First-principles data

[HSE06+D3(BJ)] Te2Se in P63mc, no. 186, nanosheet, 1 ML: theoretical direct gap Eg,dir = 1.479 eV, hole effective mass (harmonic mean over directions) = 0.589 m₀
[HSE12s] TaO2I in Cmcm, no. 63: theoretical direct gap Eg,dir = 1.869 eV, hole effective mass (harmonic mean over directions) = 0.798 m₀
[DFT-HSE06] BeHg3S4 in I-42m, (100) surface, 14.0 Å film: theoretical direct gap Eg,dir = 1.467 eV
[HSE03] Na2Tl3Br5(1 1 0) surface in C2/m, no. 12, film 8.4 angstroms in thickness: theoretical direct gap Eg,dir = 3.726 eV
[DFT-HSE06] AgCd2AlSe4(1 0 0) surface in I-42m, no. 121, film 12.0 angstroms in thickness: theoretical direct gap Eg,dir = 1.951 eV
[DFT-HSE06] LaAsP(0 0 1) surface in P21/c, no. 14, film 10.1 angstroms in thickness: theoretical direct gap Eg,dir = 1.017 eV
[DFT-r2SCAN] Hg2ZnS3 in Cmc21, no. 36: theoretical direct gap Eg,dir = 0.639 eV
[DFT-HSE06] BaAg2SiS2Te2(1 0 0) surface in C2, no. 5, film 7.1 angstroms in thickness: theoretical direct gap Eg,dir = 2.746 eV
[DFT (LDA)] ZnTiO3 in P-1, no. 2: theoretical direct gap Eg,dir = 3.212 eV [measured: ZnTiO3 (R-3): band gap 3.1 eV]
[HSEsol] Ga3NP2(0 1 0) surface in Imm2, no. 44, film 5.5 angstroms in thickness: theoretical direct gap Eg,dir = 1.321 eV
[DFT-HSE06] Ca4GeS5, (100) film, about 9 Å thick (on the ordered crystal's own axes), with Cd for the outermost Ca: theoretical direct gap Eg,dir = 2.787 eV
[DFT-HSE06] KTlCl2(1 1 0) surface in Fm-3m, no. 225, film 8.0 angstroms in thickness: theoretical direct gap Eg,dir = 4.348 eV
[DFT (LDA)] ZrSe2 in P63mc, no. 186, nanosheet, 1 ML: theoretical direct gap Eg,dir = 1.004 eV [measured: bulk ZrSe2 (P-3m1): smallest direct gap 1.61 eV]
[DFT (LDA)] Sr5CaO6 in C2/m, (010) surface, 5.4 Å film: theoretical direct gap Eg,dir = 1.033 eV
[sX-LDA] Si2GeSn in Ama2, (100) surface, 6.0 Å film, hydrogen-capped: theoretical direct gap Eg,dir = 1.566 eV
[DFT-HSE06] In3AsS3(0 1 0) surface in Cm, no. 8, film 10.1 angstroms in thickness: theoretical direct gap Eg,dir = 2.042 eV